Computed values

crystal	space group	case	theory	remark	result	experimental value
Zn2SSe	R3m	(11-20) surface, 4.0 Å film	revPBE+D3(BJ)	-	IP 5.89 eV	-
Sn2TiS6	C2/m	2D sheet, layer count 1	r2SCAN+D3(BJ)	-	ΔE_f -0.79 eV/atom	-
SrPbPI	R3m	sheet, 2 layers	rev-vdW-DF2	-	avg. NN distance r_NN 2.998 angstrom; out-of-plane distance between the outermost atoms 13.67 angstrom; mean interlayer spacing ⟨d⟩ 8.423 angstrom	-
Al2In2AsSb3	Pmm2	Cd dopant on an In site (next to 2 As and 2 Sb), substituted fraction x = 1/8	MACE-MPA-0+D3(BJ) (machine-learned potential)	-	substitutional energy 0.20 eV	-
MoSeTe	P3m1	sheet, 2 layers	HSE06@PBE	doubtful	IP 5.63 eV	-
Co2Si	Pnma	-	r2SCAN meta-GGA	-	lattice parameter a 4.854 angstrom; b-axis lattice constant 3.704 angstrom; lattice parameter c 6.967 angstrom	a = 4.918, b = 3.738, c = 7.109 Å (diffraction, on the paper's own axes)
Cu2ZnSnSe4	I-42m	In substituting for Sn, 1 in 4	DFT (PBEsol)	-	substitutional energy -0.37 eV	-
sulvanite-type TaCu3S4	-	-	r2SCAN meta-GGA	-	ΔE_f -0.74 eV/atom	-
Sn3Ge5CSi3	P3m1	-	r2SCAN+rVV10	-	D(E) averaged from about 0.4 eV below to about 0.4 eV above E_F 0.073 states/eV per atom	-
CSi3	Pm	As dopant on a Si site (site 9 of 9), substituted fraction x = 1/18	DFT-LDA	-	D(E) averaged from about 0.4 eV below to about 0.4 eV above E_F 0.166 states/eV per atom	-
Ti3Mg2O8	C2/m	(100) slab, 9.7 Å slab	DFT (PBE)	-	surface energy 0.61 J/m2	-
Ga2Al2As3Sb	Pmm2	-	r2SCAN meta-GGA	-	ΔE_f -0.44 eV/atom	-
TlIn	R-3m	(11-20) surface, 5.2 Å film	revPBE	-	surface energy 0.28 J/m2	-
alpha-Ca	-	(110) slab, 13.5 Å slab	DFT (PBEsol)	-	D(E) averaged from about 0.2 eV below to about 0.2 eV above E_F 1.394 states/eV per atom	-
ordered Ba0.5Ca0.5F2	R-3m	-	SevenNet-0+D3(BJ) (machine-learned potential)	-	volume 17.0 Å3/atom	-
NbTiSi4	Amm2	(010) slab, 5.3 Å slab	DFT (PBEsol)	-	avg. NN distance r_NN 2.484 angstrom; film thickness measured between the outermost atomic centers 3.792 angstrom; smallest interatomic separation 2.390 angstrom	-
Al2NP	P3m1	-	PBE+D3(BJ)	doubtful: it includes the strain energy of another functional's geometry	ΔE_f -0.68 eV/atom	-
Pt3Gd	Pm-3m	(111) slab, 11.8 Å slab	rev-vdW-DF2+U	doubtful: it includes the strain energy of another functional's geometry	surface energy 1.78 J/m2	-
SnTiS2Se2	P2/m	2D sheet, layer count 1	DFT-LDA	-	work function Φ 5.96 eV	-
Hf3C2N	I4/mmm	(001) surface, 6.9 Å film	AM05	-	D(E) averaged from about 0.2 eV below to about 0.2 eV above E_F 0.206 states/eV per atom	-
MgGeBr6	R3	2D sheet, 2-layer slab	DFT-LDA	-	calculated bandgap energy 1.37 eV	-
MgHg2STe2	P3m1	(11-20) surface, 4.5 Å film	r2SCAN meta-GGA	-	avg. NN distance r_NN 2.579 angstrom; film thickness measured between the outermost atomic centers 2.998 angstrom; smallest interatomic separation 2.384 angstrom	-
ordered Hf0.8Zr0.2Se2	C2/m	2D sheet, layer count 1	r2SCAN+D3(BJ)	-	IP 5.91 eV	-
zinc-blende CdTe	F-43m	(110) surface, 9.4 Å film	DFT-LDA	-	IP 5.53 eV	ionisation energy 5.78 eV ((110) face)